DFT results

Within r2SCAN, Ti3TaC (Pm-3m, no. 221) is found to have an E_f of -0.32 eV per atom. zinc blende CdSe (F-43m, no. 216) (-1% uniaxial strain along [110]) was studied in r2SCAN, where its volume equals 28.8 Å^3/atom. Experimentally, unstrained CdSe (P63mc) has a volume of 28.05 Å³/atom (diffraction). SrBi2O4 (R-3m, no. 166) was studied in rVV10, where its volume equals 19.8 Å^3/atom. Within r2SCAN, MgWRh2 (P4/mmm, no. 123) is found to have a volume of 14.8 Å^3/atom. CrFeCoPb (F-43m, no. 216) was studied in PBEsol+SOC, where its density of states within about 0.2 eV of the Fermi energy equals 0.951 states/eV per atom, its maximum local spin moment equals 2.383 Bohr magnetons and its largest absolute orbital contribution to an atom's magnetic moment equals 0.057 Bohr magnetons. Within PBEsol, LuCuCd (P63/mmc, no. 194) (remark: without LO-TO splitting) is found to have a highest phonon wavenumber at q = 0 (without LO–TO splitting) of 182 cm^-1. Within r2SCAN, Mg3GeC2N6 (C2/m) is found to have a ρ of 2.990 g/cm³, a mean NN distance of 1.558 Å, a cell parameter a of 5.729 Å, a length of lattice vector b of 9.865 Å, a c-axis lattice parameter of 5.176 Å and a conventional-cell β of 105.6 degrees. Within r2SCAN, Sn3MgSSe3 (R3m) is found to have a calculated band gap of 0.00 eV. Within EAM (force field), PdAl2 (Fm-3m, no. 225) (+4.5% shear strain between [110] and [001]) is found to have an E_strained − E_unstrained of -4.811 meV per atom and a shearing stress (τ) of -1.730 GPa. Hf2SnS2Se4 (P3m1) (+1.5% biaxial strain in the (0001) plane) was studied in HISS, where its calculated band gap equals 1.55 eV. VWIrPt (Pmmm) was studied in HSE12, where its volume equals 14.2 Å^3/atom. NaBaAgHfSe4 (I-4, no. 82) was studied in SevenNet-0 (machine-learned potential), where its E_f equals -1.22 eV per atom. Within HSE06, Cd3HgZn3S7 (R3m, no. 160) is found to have a calculated Eg (direct) of 1.667 eV. Within mBEEF, CaMg5P4 (P-3m1, no. 164) is found to have a harmonic mean of the directional hole effective masses of 0.407 m_e. CdPdNiIn (F-43m, no. 216) was studied in SOGGA11, where its density of states within about 0.2 eV of the Fermi energy equals 0.533 states/eV per atom and its average Fermi velocity equals 6.956 10⁵ m/s. Within PBEsol, SrCu3Si2 (P6/mmm, no. 191) (on the lattice of SrPt3Si2) is found to have a density of states within about 0.2 eV of the Fermi energy of 0.425 states/eV per atom, a direction-averaged Drude plasma frequency of 5.720 eV, an in-plane Drude plasma frequency of 5.100 eV, a c-axis Drude plasma frequency of 6.793 eV, a direction-averaged ρλ of 11.00 10⁻¹⁶ Ω m² and a basal-plane ρλ of 12.82 10⁻¹⁶ Ω m². Within PBEsol, beta-CuAlO2 is found to have a ρ of 4.667 g/cm³, a mean NN distance of 1.818 Å, a cell parameter a of 5.212 Å, a length of lattice vector b of 6.319 Å, a c-axis lattice parameter of 5.295 Å and an Al-site bond length averaged over the 4 nearest neighbours of 1.777 Å. Experiment gives CuAlO2 (rhombohedral, R-3m) a density of 5.104 g/cm³ (X-ray). NiCu (I41/amd, no. 141) (on the lattice of AuCu) was studied in BLYP, where its density of states within about 0.2 eV of the Fermi energy equals 1.658 states/eV per atom, its average Fermi velocity equals 1.725 10⁵ m/s, its spin polarisation near the Fermi level equals -73.25 % and its maximum local spin moment equals 0.514 Bohr magnetons. HgB2C8N8 (P-3m1) (+3% biaxial strain in the (0001) plane, other dimensions held) was studied in PBEsol0, where its calculated Eg (direct) equals 7.297 eV. Within LDA, BaRuCoAs2 (I-4m2, no. 119) is found to have an E_f of -0.68 eV per atom. ScSb3S6 (R-3, no. 148) was studied in LDA, where its volume equals 24.4 Å^3/atom. Cu2NiPt (P4/mmm, no. 123) was studied in r2SCAN, where its volume equals 12.2 Å^3/atom. Within BLYP, L10 CoPt (+2.4% uniaxial strain along [110], other dimensions held) is found to have a magnetic moment per atom of 1.16 Bohr magnetons per atom. Measurements on unstrained CoPt (P4/mmm) find a net moment of 1.2 μB/atom. LuIn2Al (P4/mmm, no. 123) was studied in PBEsol, where its density of states within about 0.2 eV of the Fermi energy equals 0.435 states/eV per atom, its G_Hill equals 37.67 GPa, its Hill-averaged Young's modulus equals 95.62 GPa, its stiffness matrix element C11 equals 117.1 GPa, its stiffness matrix element C12 equals 42.05 GPa and its stiffness matrix element C13 equals 46.76 GPa. La3Au3SbP2H3 (R3, no. 146) was studied in PBEsol+D3, where its E_f equals -0.86 eV per atom. NaMgRhH6 (F-43m) was studied in PBEsol, where its harmonic mean of the directional hole effective masses equals 0.706 m_e, its G_Hill equals 34.71 GPa, its Hill-averaged Young's modulus equals 85.55 GPa, its stiffness matrix element C11 equals 100.1 GPa and its stiffness matrix element C12 equals 29.82 GPa. Within MS-PBEl, BaAuSb (I41md, no. 109) is found to have a density of states within about 0.4 eV of the Fermi energy of 0.249 states/eV per atom. Within MACE-MPA-0 (machine-learned potential), CuAu-ordered InGaP2 (P-4m2) (+1% uniaxial strain along [001]) is found to have an E_strained − E_unstrained of 0.495 meV per atom and a uniaxial stress (tension positive) of 0.667 GPa. Within r2SCAN, Sc2RuMg2 (I4/mmm) (remark: without LO-TO splitting) is found to have a highest phonon wavenumber at q = 0 (without LO–TO splitting) of 301 cm^-1. Ba3Mg2Cu2P4 (P-3m1, no. 164) was studied in HSE12s, where its calculated band gap equals 0.85 eV. Within r2SCAN, MgCdZn2S4 (R3m, no. 160) (-2.4% uniaxial strain along [11-20]) is found to have an E_strained − E_unstrained of 2.821 meV per atom and a uniaxial stress (tension positive) of -1.748 GPa. PdSnTe (F-43m, no. 216) was studied in AM05 (remark: without LO-TO splitting), where its highest phonon wavenumber at q = 0 (without LO–TO splitting) equals 123 cm^-1.